crystal; symmetry; case; method; result; experiment
Ti4AlGeC2; P-6m2; As substituting for Ge, 1 in 4; PBEsol; density of states within about 0.4 eV of the Fermi level 0.404 states/eV per atom; -
MgTiPd; P4/nmm; -; optB88-vdW; density of states within about 0.4 eV of the Fermi level 0.614 states/eV per atom; -
H-phase AlTi2N; -; P at the N position (P_N), 1 in 8; r²SCAN+rVV10; density of states within about 0.4 eV of the Fermi level 0.430 states/eV per atom; -
NiMnN2; No. 122; Cu at the Ni position (Cu_Ni), 1 in 8; HSE06; density of states within about 0.4 eV of the Fermi level 0.502 states/eV per atom; -
RuTlTeO6; P312; neutral Li interstitial, 27-atom cell; BEEF-vdW; "density of states within about 0.4 eV of the Fermi level 0.372 states/eV per atom; spin polarisation near the Fermi level -30.91 %; net spin moment of the cell 3.652 μB; largest spin moment on one atom 1.034 μB"; -
Zr2Ge; No. 157; -; HISS; density of states within about 0.4 eV of the Fermi level 0.434 states/eV per atom; -
BiAg4Ba2As3; No. 115; neutral Ag self-interstitial (Ag_i), 30-atom cell; HSE06; density of states within about 0.4 eV of the Fermi level 0.180 states/eV per atom; -
L10 FeNi; No. 123; -; r2SCAN; "density of states within about 0.4 eV of the Fermi level 0.623 states/eV per atom; spin polarisation near the Fermi level -57.17 %; largest spin moment on one atom 2.956 μB"; FeNi (alloy, Fm-3m): ordered moment 2.6 μB (for Fe, neutron diffuse scattering)
NbNi2Zn3; P4/mmm; Pt substituting for Ni, 1 in 8; MS-B86bl; density of states within about 0.4 eV of the Fermi level 0.519 states/eV per atom; -
Al3Pd3PtSi; No. 146; Ag at the Pt position (Ag_Pt), 1 in 4; rMS-RPBEl; density of states within about 0.4 eV of the Fermi level 0.268 states/eV per atom; -
B2 RhAl; Pm-3m; Ge substituting for Rh, 1 in 32; HSE06; density of states within about 0.4 eV of the Fermi level 0.205 states/eV per atom; -
TiWC2; No. 25; neutral missing C atom (v_C) (next to 4 Ti and 2 W), 32-atom cell; r2SCAN; density of states within about 0.4 eV of the Fermi level 0.683 states/eV per atom; -